Compound, Space group, System, Theory, Volume [Å^3/atom], measured
rhombohedral SnB2VO6, R-3, uniaxially strained by -1.6% along [0001], SevenNet-l3i5 (machine-learned potential), 11.0, -
orthorhombic CTe2, Ibam, -, rVV10, 33.2, -
WAl5, R32, +1% biaxial strain in the (10-10) plane, LDA+SOC, 15.0, -
rhombohedral ordered Al0.5Ga1.5Te3, R-3, -, DFT (PBEsol), 26.6, -
monoclinic ordered ScSbSe1.5Te1.5, Pm, -, HSE06+D3, 28.4, -
trigonal Na3LaAs2, P-3m1, -, DFT (r2SCAN), 23.9, -
monoclinic Sr2Pd2Ag, C2/c, -, MACE-MPA-0 (machine-learned potential), 25.3, -
double perovskite LiLa2TaO6, -, -, r2SCAN+D3(BJ)-ATM, 12.8, -
thiourea (CH4N2S), Pnma, -, r2SCAN+D4, 10.6, volume 11.27 Å³/atom (diffraction)
LaCdIn5, P4/mmm, -, DFT (PBEsol), 26.2, -
monoclinic ordered Mg0.125Zn0.875O, Cm, +0.8% equibiaxial strain in (100), DFT (r2SCAN), 11.9, -
GdMnSi, P4/nmm, -0.5% biaxial strain in the (100) plane, DFT (PBEsol), 17.8, -